optPBE-vdW gives Ti3SiC (Cmcm) an average DOS within approximately ±0.2 eV of the Fermi level of 0.653 states/eV per atom.
MACE-MPA-0 (machine-learned potential) predicts that CsCdCoH6 (P312) (external pressure of 3 GPa) has an atomic volume of 12.8 Å3/atom.
GGA-PBEsol gives ScPbIO6 (P312) an elastic stiffness coefficient c13 of 55.63 GPa, an elastic stiffness coefficient c33 of 96.75 GPa, an elastic stiffness coefficient c44 of 37.80 GPa, a Hill-averaged Poisson ratio of 0.322, a polycrystalline P-wave velocity of 4.859 km/s and a polycrystalline transverse sound velocity of 2.488 km/s.
GGA-PBEsol gives ordered Mg0.2Cd0.8S0.8Te0.2 (R3m) an atomic volume of 25.9 Å3/atom.
DD-RSH-CAM predicts that SrCl2 (P-3m1) has a calculated lowest direct bandgap of 8.579 eV. Experimentally, SrCl2 (Fm-3m) has a band gap of 7.5 eV.
LDA gives C5H10N2Se2 (C2/c) a calculated bandgap of 2.44 eV.
EAM (force field) gives Au3Pd (I4/mmm) an elastic stiffness coefficient c44 of 48.98 GPa, a Hill-averaged Poisson ratio of 0.411, a polycrystalline P-wave velocity of 3.500 km/s, a polycrystalline transverse sound velocity of 1.363 km/s and a Debye temperature (elastic) of 181.0 K.
EAM (force field) gives Fe5PtPd3Ni (P4mm) (remark: without LO-TO splitting) a top zone-centre optical mode of 283 1/cm.
LDA (VWN) gives L10 NiPt (shear strain of +3% between the [001] and [100] directions) an average DOS within approximately ±0.2 eV of the Fermi level of 1.755 states/eV per atom, a Fermi velocity averaged over the Fermi surface of 2.877 10⁵ m/s, a spin polarisation in the vicinity of the Fermi level of -32.84 % and a maximum local spin moment of 0.603 Bohr magnetons. In the lab, unstrained Ni0.5Pt0.5 (alloy, Fm-3m) shows an ordered moment of 0.28 μB (for Ni, magnetic diffuse neutron scattering).
HSE predicts that Co2PdPtNi5 (P-1) (P-1-type order, 0% pairs of dissimilar atoms) (remark: doubtful: it includes the strain energy of another functional's geometry) has an energy per atom referenced to the Cm atomic arrangement of -4.117 meV/atom.
DD-PBE0 gives CTl4Cl6O (R3m) a calculated lowest direct bandgap of 2.119 eV.
SevenNet-l3i5 (machine-learned potential) predicts that PbReF6 (R-3) has an E_form of -2.19 eV per atom.
OFR2 predicts that CdNi3O4 (Pm-3n) has an atomic volume of 9.9 Å3/atom.
HSE06+D3 predicts that C18H10Cl2O2Se2 (P-1) has a calculated bandgap of 1.91 eV.
LDA predicts that ThCr2Si2-type BaPd2As2 (I4/mmm) (at 4.5 GPa) has an atomic volume of 19.2 Å3/atom.
LDA predicts that Zr2FeIr (P4/mmm) (120° spin-spiral state) has a calculated bandgap of 0.00 eV.
MACE-MPA-0 (machine-learned potential) gives ZrTa2CrC4 (R3m) an E_form of -0.51 eV per atom.
MACE-MPA-0 (machine-learned potential) gives ordered Cu2ZnSi0.5Ge0.5O2Te2 (Amm2) (remark: doubtful: it relaxed to a cell whose proportions differ from the given one's by over 8%) an atomic volume of 18.6 Å3/atom.
WC predicts that ordered Na0.5Li0.5ScS2 (P3m1) (-4.5% equibiaxial strain in (0001), other strain components zero) has a calculated lowest direct bandgap of 2.021 eV.
RS-DDH predicts that C20H10N2 (P-1) (external pressure of 2 GPa) has a calculated lowest direct bandgap of 1.929 eV.
GGA-PBEsol predicts that copper(II) niobate (C2/m) (remark: not the ground state) has a lowest zone-centre optic mode frequency (negative when imaginary) of -104.4 1/cm.
HSE gives BeAg2SiTe4 (I-42m) a calculated bandgap of 0.84 eV.
r²SCAN+rVV10 gives W2MoCo3 (Pmm2) (external pressure of 3 GPa) an average DOS within approximately ±0.2 eV of the Fermi level of 1.058 states/eV per atom.
PET-OMat-S (machine-learned potential) predicts that Sn7S2Se2Te3 (C2/m) has a lowest zone-centre optic mode frequency (negative when imaginary) of -45.53 1/cm.
r²SCAN predicts that ZrHfGaC (P3m1) has an atomic volume of 16.6 Å3/atom.
MACE-MPA-0 (machine-learned potential) predicts that Al2FeCu2 (I4/mmm) has a lowest zone-centre optic mode frequency (negative when imaginary) of 143.2 1/cm.
SevenNet-0 (machine-learned potential) gives ordered In0.2Al0.8P0.4As0.6 (I-4m2) an atomic volume of 23.4 Å3/atom.
PBEsol+DMFT gives Zr2FeCo2 (Immm) a maximum dynamically screened moment of a d shell in the paramagnetic state of 1.549 Bohr magnetons and a max. instantaneous d moment of 2.208 Bohr magnetons.
LDA predicts that TaCo (Pnma) has an average DOS within approximately ±0.2 eV of the Fermi level of 0.680 states/eV per atom.
EAM (force field) predicts that Fe2CoPt2Ni3 (Pmmm) (-0.75% [100] uniaxial strain) has an atomic volume of 11.6 Å3/atom.
GGA-PBEsol gives Na2ReF6 (P-3m1) an atomic volume of 12.8 Å3/atom.
GGA-PBEsol predicts that Au4Cu3In (I4/mmm) (+0.8% [100] uniaxial strain) has an atomic volume of 15.4 Å3/atom.